Computed values

According to r2SCAN, trigonal BeSrAsH in P3m1 has a bandgap pressure coefficient αP of -20.1 meV/GPa, a calculated hydrostatic deformation potential of the gap (dE_g/dlnV) of 1.24 eV, a calculated aV (lowest direct gap) of -0.50 eV and a bulk modulus (K) of 61.7 GPa. At the r2SCAN level, PrTa3O9 in P21/m (remark: 4f levels left out) shows a bandgap pressure coefficient αP of 35.0 meV/GPa, a calculated hydrostatic deformation potential of the gap (dE_g/dlnV) of -5.04 eV, a calculated aV (lowest direct gap) of -5.40 eV and a bulk modulus (K) of 144 GPa. According to r2SCAN, monoclinic ordered CuGaTe₀.₅S₁.₅ in C2 has a bandgap pressure coefficient αP of 55.0 meV/GPa, a calculated hydrostatic deformation potential of the gap (dE_g/dlnV) of -4.12 eV, a calculated aV (lowest direct gap) of -4.12 eV and a bulk modulus (K) of 74.9 GPa. At the r²SCAN+U level, Fe2MoO4 in C2/m shows a bandgap pressure coefficient αP of -1.8 meV/GPa, a calculated hydrostatic deformation potential of the gap (dE_g/dlnV) of 0.32 eV, a calculated aV (lowest direct gap) of 0.06 eV, a d ln μ/d ln V of the magnetic moment μ of 0.22 and a bulk modulus (K) of 183 GPa. At the r²SCAN+rVV10 level, monoclinic C₁₀H₁₈MnN₂O₈ in P2₁/c shows a bandgap pressure coefficient αP of -158 meV/GPa, a calculated hydrostatic deformation potential of the gap (dE_g/dlnV) of 2.74 eV, a calculated aV (lowest direct gap) of 2.76 eV, a d ln μ/d ln V of the magnetic moment μ of 0.01 and a bulk modulus (K) of 17.3 GPa. At the r2SCAN level, orthorhombic Cr₂WSi₆ in C222 shows a bandgap pressure coefficient αP of -0.1 meV/GPa, a calculated hydrostatic deformation potential of the gap (dE_g/dlnV) of 0.02 eV, a calculated aV (lowest direct gap) of -1.22 eV and a bulk modulus (K) of 220 GPa. At the r2SCAN level, monoclinic TiPN₃ in C2/c shows a bandgap pressure coefficient αP of 4.9 meV/GPa, a calculated hydrostatic deformation potential of the gap (dE_g/dlnV) of -1.13 eV and a bulk modulus (K) of 231 GPa. At the r2SCAN level, monoclinic SnSi₂O₆ in C2/c shows a bandgap pressure coefficient αP of 59.7 meV/GPa, a calculated hydrostatic deformation potential of the gap (dE_g/dlnV) of -6.45 eV, a calculated aV (lowest direct gap) of -7.04 eV and a bulk modulus (K) of 108 GPa. At the r²SCAN+rVV10 level, monoclinic C₈H₅LiO₄ in P2₁/c shows a bandgap pressure coefficient αP of -127 meV/GPa, a calculated hydrostatic deformation potential of the gap (dE_g/dlnV) of 2.19 eV, a calculated aV (lowest direct gap) of 3.14 eV and a bulk modulus (K) of 17.3 GPa. At the r2SCAN level, monoclinic Ta₂BaO₆ in C2/m shows a bandgap pressure coefficient αP of -7.7 meV/GPa, a calculated hydrostatic deformation potential of the gap (dE_g/dlnV) of 0.68 eV, a calculated aV (lowest direct gap) of -0.13 eV and a bulk modulus (K) of 88.3 GPa. Experimentally, Zn(IO3)2 (P21) has a bulk modulus of 21.6 GPa (powder, high-pressure X-ray diffraction). According to r2SCAN, Zn(IO3)2 in P21 has a bandgap pressure coefficient αP of -80.1 meV/GPa, a calculated hydrostatic deformation potential of the gap (dE_g/dlnV) of 2.25 eV, a calculated aV (lowest direct gap) of 1.88 eV and a bulk modulus (K) of 28.1 GPa. According to r²SCAN+rVV10, C20H18I4N4O2 in P-1 has a bandgap pressure coefficient αP of -75.2 meV/GPa, a calculated hydrostatic deformation potential of the gap (dE_g/dlnV) of 0.77 eV, a calculated aV (lowest direct gap) of 0.72 eV and a bulk modulus (K) of 10.3 GPa. At the r2SCAN level, Cu2HgSiSe3S in Cm shows a bandgap pressure coefficient αP of 35.2 meV/GPa, a calculated hydrostatic deformation potential of the gap (dE_g/dlnV) of -2.43 eV, a calculated aV (lowest direct gap) of -2.43 eV and a bulk modulus (K) of 69.0 GPa. At the r2SCAN level, Ca2MgPN in P4/mmm shows a bandgap pressure coefficient αP of 5.9 meV/GPa, a calculated hydrostatic deformation potential of the gap (dE_g/dlnV) of -0.45 eV, a calculated aV (lowest direct gap) of -0.45 eV and a bulk modulus (K) of 76.4 GPa. At the r2SCAN level, orthorhombic Ca₂AsO₄Cl in Pbcm shows a bandgap pressure coefficient αP of 41.1 meV/GPa, a calculated hydrostatic deformation potential of the gap (dE_g/dlnV) of -2.58 eV, a calculated aV (lowest direct gap) of -3.17 eV and a bulk modulus (K) of 62.7 GPa. According to r²SCAN+U, orthorhombic CrMg₂BiO₆ in Cmcm has a bandgap pressure coefficient αP of -15.1 meV/GPa, a calculated hydrostatic deformation potential of the gap (dE_g/dlnV) of 1.27 eV, a calculated aV (lowest direct gap) of 0.98 eV, a d ln μ/d ln V of the magnetic moment μ of 0.17 and a bulk modulus (K) of 84.0 GPa.